Computed values

Crystal	Symmetry	System	Theory	Remark	Result	experiment
CuGaSe2	P3m1	-	PW91	-	DOS near E_F (about ±0.4 eV) 0.171 states/eV per atom	-
Al3Ga2NP4	Cm, No. 8	Cd-for-Ga substitution (next to 4 P), 1-in-6 replacement	DFT-LDA	-	theoretical max. energy gap near E_F 0.774 eV; theoretical HOMO-LUMO gap 0.000 eV	-
Cd3Se2Te	P63mc	-	PBE+D3(BJ)	-	theoretical E_g 0.16 eV	-
ordered GeSe0.5Te0.5	P21/m, No. 11	free-standing 2D crystal, 1 ML	rev-vdW-DF2	-	formation energy per atom -0.09 eV atom⁻¹	-
Pt2HfSe6	P-3m1, No. 164	neutral Pt-site vacancy, 36-atom supercell, referenced to the pure elements	PBE+D3(BJ)	-	defect formation enthalpy ΔH_f 3.18 eV	-
LuLa	P-6m2	(11-20) surface, 8.9 Å film	DFT (PBEsol)	-	mean nearest-neighbour distance 3.413 Å; slab thickness d between the centres of the outermost atoms 7.250 Å; minimum nearest-neighbour distance 3.370 Å	-
WMoSe4	Pmma	-	HSE06@PBE	-	theoretical E_g 1.19 eV	Mo0.5W0.5Se2 (monolayer, P63/mmc): optical gap 1.63 eV (monolayer, 12 K, photoluminescence)
Zn2SiO4 (zinc orthosilicate)	I-42d, No. 122	Sb-for-Si substitution, 1-in-4 replacement	PW91	doubtful: the cell isn't fully relaxed	substitution energy 6.31 eV	-